Simulation summary

Mn6BSi2 (P-62m) (spins ferromagnetic) was studied in r2SCAN, where its volume per atom equals 12.0 Å³ per atom. AlV<sub>3</sub> (P4/mmm, #123) was studied in r2SCAN+rVV10, where its volume per atom equals 13.6 Å³ per atom. Within PBEsol, Fe<sub>3</sub>Mn<sub>8</sub>Nb (P3m1, #156) (remark: doubtful) is found to have a volume per atom of 11.2 Å³ per atom. Within r2SCAN+rVV10, ordered Hf<sub>0.2</sub>Ti<sub>0.8</sub>SeTe (P3m1, #156) is found to have a volume per atom of 25.5 Å³ per atom. ZrAl<sub>2</sub>BaO<sub>6</sub> (P2<sub>1</sub>/c, #14) (-2.4% biaxial strain in the (001) plane) was studied in PBEsol, where its volume per atom equals 13.3 Å³ per atom. Within PBEsol, PtPdB (Pmn2<sub>1</sub>, #31) is found to have a volume per atom of 12.7 Å³ per atom. ordered In<sub>0.25</sub>Al<sub>0.75</sub>N (Pm, #6) (+1% biaxial strain in the (001) plane) was studied in r2SCAN, where its volume per atom equals 11.7 Å³ per atom. USb<sub>2</sub> (uranium diantimonide) (P4/nmm, #129) (+1.5% uniaxial strain along [110]) was studied in PBEsol, where its volume per atom equals 25.9 Å³ per atom. Experimentally, unstrained USb2 (P4/nmm) has a volume of 26.59 Å³/atom (diffraction).